In the lab, SiO2 (phase not stated) shows an electronic permittivity of 2.3 (from n squared). In the lab, SiO2 (quartz, P3121) shows a refractive index of 1.5 (mean value). DFT-PBEsol predicts that silicon(IV) oxide [P212121, no. 19] has a softest optical mode frequency at q = 0 (negative if unstable) of 27.93 cm⁻¹, an orientationally averaged electronic relative permittivity εr,∞ of 2.255 and a long-wavelength index of refraction (isotropic average) of 1.502.
DFT-PBE predicts that N2 Nb1 Ru1 [P2/m, no. 10] has an average DOS within approximately ±0.4 eV of the Fermi level of 0.412 states/eV per atom.
SevenNet-0 (machine-learned potential) gives Fe3 Ni2 [C2/m, no. 12] (-0.75% axial strain in the [001] direction) an average volume per atom of 11.3 A^3/atom.
B3LYP gives SrY2Si2 [P4mm] (+2% uniaxial strain along [001]) a theoretical VBM–CBM gap of 1.07 eV.
DFT-r2SCAN gives Ag4 In6 Rb1 [P-6m2, no. 187] a formation energy from the elements of -0.11 eV/atom.
HSE06@PBE gives Si5GeN8 [Cc] (+1% biaxial strain in the (001) plane) a theoretical VBM–CBM gap of 5.59 eV.
rVV10 predicts that F8 Ge1 Sn1 Sr2 [P4mm, no. 99] has a theoretical VBM–CBM gap of 3.66 eV.
DFT-PBE gives Ba2Hf2P3F3 [P-6m2] an average volume per atom of 24.2 A^3/atom.
Measurements on unstrained LaAlO3 (amorphous) find a band gap of 5.6 eV. DFT-PBEsol predicts that cubic lanthanum aluminium oxide [Pm-3m, no. 221] ((111) in-plane biaxial strain of -1%) has a theoretical VBM–CBM gap of 3.45 eV.
When unstrained BaTiO3 (R3m) is measured, a = 5.657, c = 6.957 Å (diffraction). When unstrained BaTiO3 (tetragonal, P4mm) is measured, the density is 6.06 g/cm³ (single crystal, 299 K). DFT-PBE predicts that rhombohedral BaTiO3 [R3m] (-1.6% biaxial strain in the (0001) plane) has an a-axis length of 5.647 Å, a c lattice constant of 7.118 Å, a density of 5.909 g/cm3, an average nearest-neighbor distance of 2.057 Å, a minimum first-shell coordination distance d_min of Ti of 1.873 Å and a maximum first-shell Ti–neighbour separation r_max of 1.873 Å.
DFT-r2SCAN predicts that Co1 Ir1 Pt2 Si4 [Pm, no. 6] has a theoretical VBM–CBM gap of 0.00 eV.
DFT-r2SCAN predicts that Al2 W1 [Fm-3m, no. 225] has an average volume per atom of 18.8 A^3/atom.
In experiments on In0.75Ga0.25P (P63mc), the band gap is 1.6 eV (nanostructure, 10 K, photoluminescence assigned to band-to-band emission). DFT-PBEsol predicts that In3GaP4 [P-43m] (-1.2% uniaxial strain along [110]) has a theoretical minimum direct energy gap of 0.737 eV.
As measured, Sn (I41/amd) has a bulk modulus of 58 GPa (polycrystal, 293 K). optB88-vdW gives Sn [Pm-3m] a bulk modulus B of 38 GPa.
GW (G₀W₀@PBEsol) gives Mo1 Se1 Te1 [R3m, no. 160] a theoretical minimum direct energy gap of 1.762 eV.
In experiments on InAs (F-43m), the volume is 27.79 Å³/atom (diffraction). PET-OMAD-S+D3(BJ) (machine-learned potential) predicts that zinc-blende InAs [F-43m] has an average volume per atom of 27.4 A^3/atom.
Experiment gives Al0.5Ga1.5O3 (alloy, monoclinic beta, C2/m) a band gap of 5.15 eV (film, XPS energy loss onset). DFT-PBEsol predicts that Al1 Ga3 O6 [Cm, no. 8] (at 12 GPa) has a theoretical minimum direct energy gap of 3.129 eV.
WC predicts that Ag1 Au1 Pd4 Sn4 [Pm, no. 6] has an average DOS within approximately ±0.2 eV of the Fermi level of 0.338 states/eV per atom.
DFT-PBE predicts that O6 Sn1 Sr2 Ti1 [P4mm, no. 99] (constrained to the Ba2SnTiO6 lattice) has an orientationally averaged electronic relative permittivity εr,∞ of 4.751, a long-wavelength index of refraction (isotropic average) of 2.180 and a birefringence Δn (ne − no) of -0.079.
DFT-PBE gives Ag1 Al1 S1 Se1 [I212121, no. 24] an average volume per atom of 23.3 A^3/atom.
DFT-PBE predicts that Sn11Si [Cm] has a theoretical VBM–CBM gap of 0.00 eV.
DFT-PBEsol gives Al2 Ga1 In1 P4 [P3m1, no. 156] (P3m1 chemical order, 20% hetero-pairs) a theoretical VBM–CBM gap of 1.12 eV.
DFT-PBEsol predicts that Si11 Sn1 [C222, no. 21] has a formation energy from the elements of 0.22 eV/atom.
DFT-PBEsol gives Ba2 La1 O6 Ta1 [C2/m, no. 12] ((001) in-plane biaxial strain of +2%) (remark: doubtful) an average electron effective mass of 0.78 m_e.
DFT-PBEsol gives Ga2 N1 Sb1 [Pm, no. 6] a density of 6.352 g/cm3, an average nearest-neighbor distance of 2.176 Å, an a-axis length of 5.966 Å, a lattice constant b of 3.267 Å, a c lattice constant of 14.93 Å and a conventional unit cell angle β of 98.54 °.
DFT-PBE gives Ni1 Si4 Ti3 [Pmm2, no. 25] (at 16 GPa) an average DOS within approximately ±0.2 eV of the Fermi level of 0.633 states/eV per atom.
DFT-PBE predicts that F10 Fe1 Ga2 Mn1 [C2/m, no. 12] ((001) in-plane biaxial strain of +3%) has an average volume per atom of 13.8 A^3/atom.
DFT-r2SCAN predicts that Mn4Zn3Pd [Im-3m] has an average DOS within approximately ±0.4 eV of the Fermi level of 0.463 states/eV per atom and a highest spin moment of any atom of 3.712 μB.
DFT-r2SCAN predicts that Ni1 W1 [P4/mmm, no. 123] ((001) in-plane biaxial strain of +1.6%) has an a-axis length of 2.696 Å, a c lattice constant of 3.664 Å, a density of 15.12 g/cm3, an average nearest-neighbor distance of 2.644 Å, a minimum first-shell coordination distance d_min of Ni of 2.644 Å and a maximum first-shell Ni–neighbour separation r_max of 2.696 Å.
DFT-PBE gives ReO3-type molybdic anhydride [Pm-3m, no. 221] (constrained to the ReO3 lattice) a softest optical mode frequency at q = 0 (negative if unstable) of -372.6 cm⁻¹.
DFT (LDA) gives half-Heusler NiMnSb [F-43m, no. 216] a softest optical mode frequency at q = 0 (negative if unstable) of 190.6 cm⁻¹.
PBE+U gives Co1 Li2 Mn1 O3 [P212121, no. 19] a net spin moment of 0.29 μ_B/atom.